Computed values

argutite (germanium oxide), ε<sub>biax</sub> = +2% in the (110) plane
functional: DFT-PBEsol
energy relative to the unstrained cell: 14.16 meV/atom
mean in-plane stress, positive in tension: 11.64 GPa

trigonal ZnAgCl<sub>3</sub> (space group P-31m)
functional: DFT-PBEsol
mean electron mass: 0.31 m_e

cubic NaMoAl<sub>2</sub>F<sub>6</sub> (space group Fm-3m), same cell size and shape as NaMoTl<sub>2</sub>F<sub>6</sub>
functional: PBEsol+DMFT
largest lasting moment of a d shell in the paramagnet: 2.853 μB
largest instantaneous moment of a d shell: 2.950 μB

NbRu2Al (space group Fm-3m)
functional: HISS
remark: doubtful
computed band gap: 0.58 eV

Sr4MnCuO6 (space group C2/m)
functional: OFR2
remark: doubtful: it includes the strain energy of another functional's geometry
energy of formation: -2.36 eV/atom

InAl4N2P3 (space group R3m)
functional: DFT-r2SCAN
computed band gap: 0.21 eV

tetragonal LaNiPdAs<sub>2</sub> (space group I-4m2), (110) plane strained biaxially by +1.5%, remaining dimensions unchanged
functional: DFT-HSE06
density of states within about 0.2 eV of the Fermi level: 0.280 states/eV per atom
energy relative to the unstrained cell: 6.348 meV/atom
mean in-plane stress, positive in tension: 3.560 GPa

BaSi2 (space group P6/mmm), +1% uniaxial strain along [11-20]
functional: DFT-r2SCAN
remark: without LO-TO splitting
top optical phonon: 426 cm-1
experimental value: BaSi2 (orthorhombic, Pnma): highest zone-centre phonon = 486 cm⁻¹ (film, Raman microscopy)